ordered Sn₀.₄Si₀.₆ (space group Cm) by DFT (PBEsol) → length of lattice vector a 21.52 angstrom, cell length b 4.153 angstrom, c-axis length 5.881 angstrom, volumetric mass density 4.221 g/cc, average nearest-neighbor distance 2.464 angstrom, conventional unit cell angle β 105.6 degrees
ordered PbS₀.₅Se₀.₅ (space group R-3m) by LAK (remark: doubtful: it includes the strain energy of another functional's geometry) → formation energy -0.7 eV/atom
InAlSe₃ (space group P6₃/mmc) by PET-OMat-S (machine-learned potential) → elastic stiffness constant C44 30.17 GPa
BN (space group Fmm2), ε_biax = -0.75% in the (010) plane by GW (G0W0 from PBE) → calculated band gap Eg 5.0 eV [experiment: unstrained BN (hexagonal, P63/mmc): band gap 6.4 eV (approximate)]
defect chalcopyrite CdGa₂Se₄ by DFT (PBEsol) → cell volume per atom 25 Å³/atom [experiment: volume 25.28 Å³/atom (diffraction)]
Li₂PbTiO₄ (space group I-4m2), at 4 gigapascals by LDA+U → calculated band gap Eg 0.5 eV
Cd (space group P6/mmm) by DFT (PBE) (remark: doubtful) → average vF 13.16 10⁵ m/s
Pd₂InSb (space group Pmn2₁) by DFT (PBE) → density of states N(E) averaged over approximately EF ± 0.2 eV 0.285 states/eV per atom
ZrSnS4 (space group Pc) by SevenNet-l3i5 (machine-learned potential) → frequency of the lowest Γ-point optical mode (negative values denote imaginary frequencies) 49.35 cm^-1
PbSiN2 (space group R3m) by DFT-LDA (remark: doubtful: it includes the strain energy of another functional's geometry) → formation energy -0.4 eV/atom
B19 MoIr, +2% strain applied along the [010] axis by r2SCAN meta-GGA → cell volume per atom 15 Å³/atom [experiment: unstrained MoIr (Pmma): volume 14.64 Å³/atom (diffraction)]
GeSe, sheet, biaxial in-plane strain ε = +3% by DFT-LDA → frequency of the lowest Γ-point optical mode (negative values denote imaginary frequencies) 70.97 cm^-1